PBE predicts that TaTiSi4 (Amm2) has an enthalpy of formation of -0.41 eV per atom.
r²SCAN gives BeSiCO (Amm2, orthorhombic) a calculated bandgap energy of 1.13 eV.
PBE predicts that GaInPSb (Pmm2, orthorhombic) ((001) biaxial strain, ε = +1%) has a total energy per atom referenced to zero strain of 1.317 meV atom⁻¹ and an avg. in-plane stress (+ = tension) of 0.772 GPa.
PBE+U gives Ba4FeTaO8 (Cmmm, orthorhombic) a largest local spin magnetic moment μ_spin of 4.290 μ_B.
r²SCAN gives Fe2PBr (R-3m, rhombohedral) (remark: doubtful) an electronic DOS in a window of about ±0.2 eV centered on the Fermi energy of 0.380 states/eV per atom and a spin polarisation in the vicinity of the Fermi level of -13.35 %.
r²SCAN gives La3CoSnO8 (Cmcm, orthorhombic) a calculated gap between occupied and unoccupied bands at the sampled k-points (may overestimate the band gap, reported as 0 below 0.1 eV) of 0.99 eV.
PBE gives lanthanum (Fm-3m, cubic) (pressurized to 8 GPa) a B_0 of 47 GPa. In experiments on La (P63/mmc) at ambient pressure, the bulk modulus is 24.3 GPa (300 K).
PBE+D3(BJ) predicts that AuVO2 (R-3m) (+2.25% uniaxial strain along [0001]) has an electronic DOS in a window of about ±0.2 eV centered on the Fermi energy of 0.398 states/eV per atom, an average band velocity magnitude at E_F of 3.122 10⁵ m/s, a spin polarisation in the vicinity of the Fermi level of 75.42 %, a largest local spin magnetic moment μ_spin of 0.966 μ_B, a total energy per atom referenced to zero strain of 0.613 meV atom⁻¹ and a uniaxial stress (tension positive) of 0.942 GPa.
PBE gives a sheet of WMoS4 (-0.75% uniaxial strain along a shortest lattice vector) an electron effective mass m* of 0.41 m_e.
PET-OMAD-S (machine-learned potential) gives Sr2ScNbO6 (P4/mmm, tetragonal) a Voigt–Reuss–Hill shear modulus of 85.15 GPa, a VRH Young's modulus of 215.5 GPa, an elastic tensor component C11 of 328.5 GPa, an elastic tensor component C12 of 75.09 GPa, an elastic tensor component C13 of 69.55 GPa and an elastic tensor component C33 of 293.4 GPa.
GFN1-xTB (tight binding) predicts that Ga6AlP3As4 (R3m, rhombohedral) has a B_0 of 63 GPa.
PBE predicts that Na2BiVO6 (R3, rhombohedral) has a calculated minimum direct band gap of 0.983 eV.
PBE gives W3ReS6Se2 (P3m1, trigonal) (remark: doubtful: it includes the strain energy of another functional's geometry) an enthalpy of formation of -0.59 eV per atom.
PBE gives a sheet of In4TeSeS2 (remark: doubtful) an E_vac − E_VBM of 5.93 eV.
GW (G₀W₀@PBE) predicts that zirconium titanate (I-4m2, tetragonal) has a calculated minimum direct band gap of 4.059 eV. Experiment gives ZrTiO4 (alloy, Pbcn) a band gap of 3.65 eV (diffuse reflectance at room temperature).
PBE+D3(BJ) gives Pt2SSe3 (P21/m, monoclinic) an enthalpy of formation of -0.40 eV per atom.